Simulation summary

rev-vdW-DF2 gives alpha-quartz silica in P3_121, #152 (+2% biaxial strain in the (0001) plane, other dimensions held) a strain energy of 3.510 meV atom⁻¹ and a mean in-plane normal stress in the tension-positive convention of 2.408 GPa.

DFT-PBE gives Ti2W3 in Fmmm (-2.25% biaxial strain in the (010) plane, other dimensions held) a DOS within ~0.2 eV of E_F of 1.089 states/eV per atom, a strain energy of 26.67 meV atom⁻¹ and a mean in-plane normal stress in the tension-positive convention of -11.89 GPa.

HSE06@PBE gives a two-dimensional crystal of ordered W0.5Mo0.5O3 (+1.6% biaxial strain in its plane) a calculated direct band gap of 4.127 eV.

r²SCAN+rVV10 predicts that TiSn2Ba3O9 in P4/mmm, #123 has an electron band mass of 0.27 m_e.

DFT-PBE gives KCsTeCl6 in F-43m, #216 (-1% uniaxial strain along [110]) a calculated density of 2.901 g cm⁻³, an average nearest-neighbour interatomic distance of 2.814 Å, a min. Cl–1NN distance of 2.560 Å, a d_max from Cl to its first coordination shell of 2.563 Å and a strain averaged over the two transverse directions of 0.277 %.

HSE06@PBE gives B6N5As in P-62m, #189 a calculated direct band gap of 1.560 eV.

DFT-PBEsol gives FeNi2 in Cmcm an E_f of -0.06 eV/atom.

DFT-PBEsol gives thorium diarsenide (ThAs2) in P4/nmm, #129 a DOS within ~0.2 eV of E_F of 0.363 states/eV per atom, a shear modulus (VRH average) of 45.48 GPa, a Hill Young's modulus E_H of 118.6 GPa, an elastic tensor component C11 of 173.7 GPa, an elastic tensor component C12 of 83.97 GPa and an elastic tensor component C13 of 67.60 GPa.

DFT-r2SCAN gives Cu5In3O4 in C2, #5 (remark: doubtful: it includes the strain energy of another functional's geometry) an E_f of -0.52 eV/atom.

PBE+D3(BJ) predicts that hexagonal mercuric oxide has a lowest ω_opt(Γ) (< 0 if imaginary) of 37.76 cm-1, a one-third of the trace of the high-frequency dielectric tensor of 6.172 and a zero-frequency electronic refractive index (directional average) of 2.484. In experiments on HgO (yellow, Pnma), the refractive index is 2.37.

DFT-r2SCAN gives ordered Zr0.25Ti0.75O2 in Cm, #8 (remark: doubtful) a hole effective mass (harmonic mean over directions) of 4.393 m_e.

rigid-ion Morse (force field) gives ZnZrO3 in R3c a shear modulus (VRH average) of 98.89 GPa, a Hill Young's modulus E_H of 250.8 GPa, an elastic tensor component C11 of 308.9 GPa, an elastic tensor component C12 of 114.3 GPa, an elastic tensor component C13 of 123.3 GPa and an elastic tensor component C33 of 283.7 GPa.

DFT-r2SCAN gives ordered Hf0.75Zr0.25O2 in P-42m, #111 (-2.4% biaxial strain in the (001) plane) a calculated direct band gap of 5.225 eV.

PBEsol+D3(BJ) predicts that ordered LiCl0.75Br0.25 in C2/m, #12 (remark: doubtful) has a hole effective mass (harmonic mean over directions) of 1.025 m_e.

SevenNet-l3i5 (machine-learned potential) gives InCo2Zr2 in P4/mbm, #127 (-1.5% uniaxial strain along [100]) a strain energy of 0.720 meV atom⁻¹ and a tension-positive uniaxial stress of -0.891 GPa.

DFT-PBEsol gives Al4Ni3Pt in R3, #146 an E_f of -0.75 eV/atom.

SevenNet-l3i5 (machine-learned potential) gives magnesium orthosilicate (Mg2SiO4) in I4/mmm, #139 an E_f of -2.43 eV/atom. Experiment gives Mg2SiO4 (Pnma) a formation enthalpy of -2174 kJ/mol, or -3.2189 eV/atom (298 K).

LAK predicts that WTa2Si6 in C222, #21 has a calculated band-gap energy of 0.00 eV.

PBE+D3(BJ) predicts that ordered AlSe0.5S0.5 in P-3m1, #164 has a shear modulus (VRH average) of 19.59 GPa, a Hill Young's modulus E_H of 48.96 GPa, an elastic tensor component C11 of 101.4 GPa, an elastic tensor component C12 of 26.94 GPa and an elastic tensor component C13 of 9.76 GPa.

MACE-MPA-0 (machine-learned potential) predicts that Al2YLaO6 in P-3m1, #164 has an average volume per atom of 12.9 Å³/atom.

HSE06@PBE predicts that a two-dimensional crystal of ZnMgPI (+3% uniaxial strain in its plane, at right angles to a shortest lattice vector, other dimensions held) has a calculated band-gap energy of 1.83 eV.

DFT-PBEsol predicts that C15 Zn2Zr has an average volume per atom of 16.1 Å³/atom. In experiments on it, the volume is 16.86 Å³/atom (diffraction).

PET-MAD-S 1.6 (machine-learned potential) predicts that ZrTi3Si4 in Cc (+1.5% biaxial strain in the (001) plane, other dimensions held) has a strain energy of 6.988 meV atom⁻¹ and a mean in-plane normal stress in the tension-positive convention of 4.644 GPa.

DFT-HSE06 gives HfZrSO in P3m1 a calculated band-gap energy of 0.00 eV.

DFT-PBE gives Hf2ZrMoC4 in C2/m a DOS within ~0.2 eV of E_F of 0.358 states/eV per atom.

HSE06@PBE gives a two-dimensional crystal of ordered InTe0.25Se0.25S0.5 (+2% uniaxial strain in its plane, at right angles to a shortest lattice vector) a calculated direct band gap of 1.966 eV.

PBE+D3(BJ) gives germanium disulfide (GeS2) in P4_2/nmc, #137 an average volume per atom of 21.9 Å³/atom. As measured, GeS2 (I-42d) has a volume of 22.88 Å³/atom (diffraction).

PBE+D3(BJ) predicts that MoTaS2Se2 in P3m1, #156 (at 6 GPa) has an average volume per atom of 17.7 Å³/atom.

DFT-PBE gives magnesium aluminate (MgAl2O4) in R3m, #160 (-1.5% biaxial strain in the (0001) plane, other dimensions held) an average nearest-neighbour interatomic distance of 1.864 Å, a min. O–1NN distance of 1.814 Å and a d_max from O to its first coordination shell of 2.043 Å.

PET-MAD-S 1.6 (machine-learned potential) gives ordered In0.8Al0.2P0.4Sb0.6 in R3m, #160 an E_f of -0.25 eV/atom.

DFT-PBEsol predicts that VZrHfN3 in P3m1, #156 (remark: doubtful) has an average volume per atom of 10.6 Å³/atom.

DFT-PBE gives AlFe3C in Pm-3m, #221 (on the lattice of Ti3AlC) a net spin moment of 1.33 μB per atom.